Simulation summary

crystal  space group  case  measured  functional  result
C4H8N10S8  P-1  -  -  LDA  orientationally averaged effective hole mass (harmonic average) 1.626 mₑ
Pb2V6O  P-3m1, no. 164  in the unit cell of Ti6Pb2O  -  PBEsol  DOS within ~0.2 eV of EF 0.877 states/eV per atom
PbGa2Y3Ge  Cm, no. 8  -  -  PBEsol  ΔEf -0.70 eV per atom
IrU  P21/c, no. 14  +4.5% uniaxial strain parallel to [010]  unstrained IrU (P21/c): ordered moment 0.6 μB (for U)  optPBE-vdW  DOS within ~0.4 eV of EF 2.460 states/eV per atom; near-EF spin polarization 48.09 %; largest single-site spin moment (m_max) 1.480 μB